DFT results

formula, symmetry, theory, remark, volume [Å³ per atom], measured
BiSbSeTe2, "C2/m, no. 12", PBE+D4, -, 31, -
AlGa3As2P2, "Cmm2, no. 35", DFT-PBE, -, 23, -
CdZnS2, "P3m1, no. 156", CHGNet 0.3.0+D3(BJ) (machine-learned potential), -, 22, -
ZrSi2, P21/m, PW91, -, 17, ZrSi2 (Cmcm): volume = 16.71 Å³/atom (diffraction)
monoclinic Cu2GeS3, Cc, PET-OMat-S (machine-learned potential), -, 19, -
AgAl, "P-6m2, no. 187", PET-OMAD-S (machine-learned potential), -, 16, AgAl (R-3m): volume = 17.18 Å³/atom (diffraction)
B2 RhAl, Pm-3m, optB86b-vdW, -, 13, -
K4SbP2, "Cmcm, no. 63", PBE+D3(BJ), -, 32, -
SnGe3Si8, C2, DFT (LDA), doubtful: it relaxed to a cell whose proportions differ from the given one's by over 8%, 21, -
PbSnTe2, "C2/m, no. 12", DFT-PBE, -, 34, -
Ga2Al2NP3, "Cm, no. 8", DFT-PBE, -, 18, -
TaSi2, "Fddd, no. 70", DFT-PBE, -, 15, TaSi2 (P6422): volume = 14.47 Å³/atom (diffraction)
r-BN, "R3m, no. 160", DFT (LDA), -, 8, BN (F-43m): volume = 5.91 Å³/atom (diffraction)
Y3Ag3Pb2Si, "P-62m, no. 189", DFT-PBE, -, 23, -
Hf2Au, "I4/mmm, no. 139", PET-MAD-S 1.6 (machine-learned potential), -, 20, volume = 20.19 Å³/atom (diffraction)
In3GaSbP3, "R3m, no. 160", WC, -, 26, -
ZrWO4, "Pc, no. 7", DFT-PBE, -, 11, -
HfTiO4, "C2/m, no. 12", PET-MAD-S 1.6 (machine-learned potential), -, 13, -
Bi3SbTe6, Pm, PET-MAD-S 1.6+D3(BJ) (machine-learned potential), -, 35, -
MgZn4SSe4, "R3m, no. 160", DFT-PBEsol, -, 22, -
W2MoSi6, "C222, no. 21", PET-MAD-S 1.6 (machine-learned potential), -, 13, -
SnTiO4, Pmmm, MACE-MPA-0 (machine-learned potential), -, 12, -
Ta4Fe4BiSb3, "P-43m, no. 215", DFT-r2SCAN, -, 18, -
Sr5CaNb2O8, I4/mmm, DFT-PBEsol, -, 14, -
CoNiB, "Fmmm, no. 69", DFT-PBEsol, -, 8, -
β-Mn2V2O7, "C2/m, no. 12", DFT-PBE, -, 13, volume = 12.85 Å³/atom (diffraction)
Si2CGe, "Pmn2_1, no. 31", DFT-PBEsol, -, 15, -
Na2SrV4O12, "P4/nbm, no. 125", DFT-PBEsol, -, 15, volume = 14.77 Å³/atom (diffraction)
BiSeI, "Pnma, no. 62", PET-MAD-S 1.6 (machine-learned potential), -, 35, "volume = 32.34 Å³/atom (293 K, diffraction)"
Al2PAs, "Pmc2_1, no. 26", GFN1-xTB (tight binding), -, 21, -
Hg2Zn3S2Te3, Cm, DFT-PBEsol, -, 27, -
HfZrSe2Te2, "P2/m, no. 10", r²SCAN+D3(BJ), -, 28, -